Calculated properties

We ran HSE06 on MgCd2ZnS4 (Pmmm) (at 9 GPa) and found that its calculated minimum direct band gap is 1.403 eV.
We ran PBEsol on Au2Ag3In5Sn2 (Cm) and found that its a-axis lattice constant is 10.30 angstrom, its unit-cell edge length b is 4.587 angstrom, its lattice parameter c is 11.63 angstrom, its crystallographic density Dx is 9.729 g cm⁻³, its ⟨dNN⟩ is 2.860 angstrom and its interaxial angle β in the conventional cell is 108.1 °.
When hcp niobium metal is calculated with LDA, the lowest optical phonon frequency at Γ (imaginary shown as negative) is -72.24 cm⁻¹.
When Ca3LaGe8 (P-4m2) is calculated with PBE+D3 (remark: doubtful: it includes the strain energy of another functional's geometry), the formation enthalpy is -0.48 eV per atom.
We ran r²SCAN on GeSi2 (Imm2, orthorhombic) and found that its lowest optical phonon frequency at Γ (imaginary shown as negative) is 112.5 cm⁻¹.
Measurements on Ge (Fd-3m) find a volume of 22.63 Å³/atom (diffraction). We ran PBE on diamond-cubic germanium and found that its volume is 23.9 A^3/atom.
When GaLa2O6Ti (R-3, rhombohedral) is calculated with PBE, the largest local spin magnetic moment μ_spin is 0.901 Bohr magnetons.
We ran r²SCAN on monoclinic CuF2 (P21/c) (-1.5% uniaxial strain along [001]) (remark: not the ground state) and found that its magnetic moment is 0.33 μB/atom.